{"formula": "Cr7Ru6C8", "sg": "P6/m", "xc": "PBE", "net magnetization [μ_B/atom]": 0.0}
{"formula": "In₃GaSbAs₃", "sg": "R3m, rhombohedral", "case": "under biaxial strain of -1% in the (0001) plane", "xc": "PBE", "lattice strain perpendicular to the (0001) planes [%]": 0.533}
{"formula": "TiTaC₂", "sg": "R3̄m, rhombohedral", "xc": "LDA", "N(E) within ~0.2 eV of EF [states/eV per atom]": 0.294, "mean Fermi velocity ⟨vF⟩ [10⁵ m/s]": 6.798}
{"formula": "TaNb3O8", "sg": "Pmmm", "case": "+2% biaxial strain in the (010) plane", "xc": "PBE", "N(E) within ~0.4 eV of EF [states/eV per atom]": 0.507, "ΔE vs. the undeformed cell [meV per atom]": 15.11, "mean in-plane stress σ∥ (positive = tensile) [GPa]": 9.681}
{"formula": "ordered HfS₀.₂₅Se₁.₇₅", "sg": "Cm, monoclinic", "xc": "MACE-MPA-0+D3(BJ) (machine-learned potential)", "remark": "without LO-TO splitting", "highest phonon wavenumber at q = 0 (without LO–TO splitting) [cm⁻¹]": 290}
{"formula": "Nb₃WO₈", "sg": "P2/m, monoclinic", "case": "5 GPa", "xc": "PBE", "lattice constant a [angstrom]": 4.953, "lattice parameter b [angstrom]": 2.828, "length of lattice vector c [angstrom]": 9.921, "density ρ [g/cc]": 7.058, "average nearest-neighbor distance [angstrom]": 1.996, "minimum first-shell distance around O [angstrom]": 1.964}
{"formula": "YTiO₃", "sg": "P6₃/mmc, hexagonal", "experimental value": "YTiO3 (Pnma): volume = 11.55 Å³/atom (293 K, diffraction)", "xc": "SevenNet-0 (machine-learned potential)", "volume [Å^3/atom]": 13}
{"formula": "wurtzite ZnSe", "sg": "P6₃mc, hexagonal", "case": "biaxially strained by +1.5% in the (0001) plane, cell otherwise fixed", "experimental value": "unstrained ZnSe (wurtzite, P63mc): band gap = 2.8 eV (0 K, direct)", "xc": "LDA", "theoretical bandgap energy [eV]": 1.0}
{"formula": "MnFe", "sg": "Pm3̄m, cubic", "case": "-3% axial strain in the [111] direction", "xc": "MEAM (force field)", "ΔE vs. the undeformed cell [meV per atom]": 9.643, "uniaxial normal stress (compression negative) [GPa]": -8.853}
{"formula": "RuNiSi4", "sg": "R-3m", "case": "at 6 GPa", "xc": "PW91", "N(E) within ~0.2 eV of EF [states/eV per atom]": 0.338}
{"formula": "LaAg", "sg": "Pm3̄m, cubic", "experimental value": "a = 3.78 Å (CsCl type, 298 K)", "xc": "PBEsol", "density ρ [g/cc]": 7.765, "average nearest-neighbor distance [angstrom]": 3.248, "lattice constant a [angstrom]": 3.751, "average distance from the La site to its 8 nearest neighbors [angstrom]": 3.248}
{"formula": "rocksalt ZnO", "experimental value": "ZnO (wurtzite, P63mc): band gap = 3.4 eV (300 K)", "xc": "rSCAN", "theoretical minimum direct band gap [eV]": 3.188}
{"formula": "In₂GaP₂Sb", "sg": "P3m1, trigonal", "xc": "PET-MAD-S 1.6 (machine-learned potential)", "Voigt–Reuss–Hill shear modulus [GPa]": 26.90, "polycrystalline Young's modulus (Hill) [GPa]": 69.73, "c11 [GPa]": 91.31, "c12 [GPa]": 36.55, "c13 [GPa]": 35.20, "c33 [GPa]": 119.5}
{"formula": "MnFeCo", "sg": "I4mm, tetragonal", "xc": "PBEsol", "N(E) within ~0.4 eV of EF [states/eV per atom]": 1.462, "maximum atom-resolved spin moment [μ_B]": 1.779}
{"formula": "Os", "sg": "P6₃/mmc, hexagonal", "case": "-2% axial strain in the [112̄0] direction", "experimental value": "unstrained Os (P63/mmc): volume = 13.98 Å³/atom (diffraction)", "xc": "PBEsol", "volume [Å^3/atom]": 14}
{"formula": "hexagonal close-packed Ag", "case": "under biaxial strain of +3% in the (0001) plane", "xc": "PBE+D3(BJ)", "min. optical phonon freq. at Γ (imag. as negative) [cm⁻¹]": 80.07}
{"formula": "MgSnO₂", "sg": "Pm, monoclinic", "case": "5 GPa", "xc": "PBE+D3(BJ)", "theoretical minimum direct band gap [eV]": 1.297}
{"formula": "Rb₂TeCl₃Br₃", "sg": "R3m, rhombohedral", "case": "+4.5% axial strain in the [112̄0] direction", "xc": "PBEsol", "remark": "doubtful", "electron effective mass [m0]": 0.48}
{"formula": "θ-TaN", "case": "3 GPa", "experimental value": "TaN (P-6m2) at ambient pressure: volume = 10.78 Å³/atom (diffraction)", "xc": "LDA", "volume [Å^3/atom]": 10}
{"formula": "LiOH", "sg": "P4/nmm, tetragonal", "case": "-2.4% strain along [110], no Poisson relaxation", "experimental value": "unstrained LiOH (P4/nmm): highest zone-centre phonon = 3678 cm⁻¹ (powder, infrared absorption)", "xc": "r2SCAN+D3(BJ)", "remark": "without LO-TO splitting", "highest phonon wavenumber at q = 0 (without LO–TO splitting) [cm⁻¹]": 3861}
{"formula": "ScIn2AlN4", "sg": "C2/m", "xc": "PBEsol", "volume [Å^3/atom]": 11}
{"formula": "Pb₂SnTe₄", "sg": "Ama2, orthorhombic", "xc": "MACE-MPA-0 (machine-learned potential)", "incompressibility [GPa]": 15}
{"formula": "Mo₂Ru₃Co", "sg": "Cm, monoclinic", "case": "+1.6% axial strain in the [010] direction", "xc": "SevenNet-l3i5 (machine-learned potential)", "volume [Å^3/atom]": 14}
{"formula": "Sn₄S₄SeTe₃", "sg": "Pm, monoclinic", "xc": "r2SCAN+D3(BJ)", "volume [Å^3/atom]": 28}